DFT results

| Crystal | Space group | System | Method | Remark | Result | lab value |
|---|---|---|---|---|---|---|
| TaMnB<sub>4</sub> | P6/mmm, hexagonal | - | r2SCAN+rVV10 | - | DOS within ~0.4 eV of E<sub>F</sub> 0.262 states/eV per atom; largest local magnetic moment (spin contribution) 2.846 μ_B | - |
| HfTa<sub>3</sub>Si<sub>2</sub> | Fmm2, orthorhombic | neutral Ta vacancy (next to 3 Hf, 4 Si and 8 Ta), pure-element reservoirs, 36-atom supercell | PET-MAD-S 1.6 (machine-learned potential) | - | energy of formation 2.6 eV | - |
| BaZn | P63/mmc | (11-20) surface, 11.5 Å film | GGA-PBEsol | - | surface energy σ 0.6 J m-2 | - |
| Ga<sub>2</sub>BP<sub>3</sub> | Cm, monoclinic | - | r²SCAN | - | a 6.295 angstrom; length of lattice vector b 10.91 angstrom; c-axis lattice parameter 6.334 angstrom; ρ<sub>calc</sub> 3.932 g/cc; average nearest-neighbor distance ⟨d<sub>NN</sub>⟩ 2.131 angstrom; angle β between the conventional lattice vectors a and c 109.2 ° | - |
| La<sub>2</sub>Pd<sub>2</sub>Ge (1 0 0) surface | P4/mbm, tetragonal | 11.3 Å thick film | HSE | doubtful: it includes the strain energy of another functional's geometry | surface energy σ 1.0 J m-2 | - |
| ordered Hf<sub>0.25</sub>Zr<sub>0.75</sub>InN<sub>2</sub> | I4mm, tetragonal | - | GGA-PBEsol | - | formation energy -0.8 eV/atom | - |
| Zr<sub>3</sub>IrRhAuZn<sub>3</sub> | P3, trigonal | - | HSE | - | DOS within ~0.4 eV of E<sub>F</sub> 0.503 states/eV per atom | - |
| CaAu4Ag2 | I4/mmm | neutral Ag interstitial, 28-atom cell, from the pure elements | r2SCAN+D3(BJ) | - | energy of formation 2.4 eV | - |
| ruthenium diselenide | C2/m, monoclinic | ultrathin sheet, 3 layers thick | r2SCAN+D3(BJ) | - | electron affinity 4.5 eV | - |
| Ca<sub>2</sub>PtAl<sub>3</sub> | R-3m, rhombohedral | - | SevenNet-0 (machine-learned potential) | - | formation energy -0.7 eV/atom | - |
| YSn3 | - | (111) film, about 11 Å thick, with Pb for the outermost Sn | GGA-PBEsol | - | work function φ 3.8 eV | - |
| magnesium chromite | I4<sub>1</sub>/amd, tetragonal | - | GGA-PBEsol | - | largest local magnetic moment (spin contribution) 2.702 μ_B | ordered moment = 2.08 μB (for Cr, neutron diffraction) |
| HfZrTiPtAu<sub>2</sub>Al<sub>3</sub> | Pm, monoclinic | - | r²SCAN | - | average distance from Zr to its 15 nearest neighbors 3.140 angstrom; average distance from Ti to its 15 nearest neighbors 3.113 angstrom | - |
| Sc<sub>2</sub>HfGe<sub>2</sub> (1 0 0) surface | P4/mbm, tetragonal | 10.7 Å thick film | r²SCAN | - | work function φ 3.6 eV | - |
| MnRhNiAl (1 1 0) surface | F-43m, cubic | 8.3 Å thick film | TM | - | work function φ 4.7 eV | - |
| nickel tantalate | P4<sub>2</sub>/mnm, tetragonal | - | vdW-DF-C09 | - | theoretical largest eigenvalue gap in the neighborhood of the Fermi level 0.708 eV; theoretical gap between the highest occupied and lowest unoccupied levels 0.708 eV | - |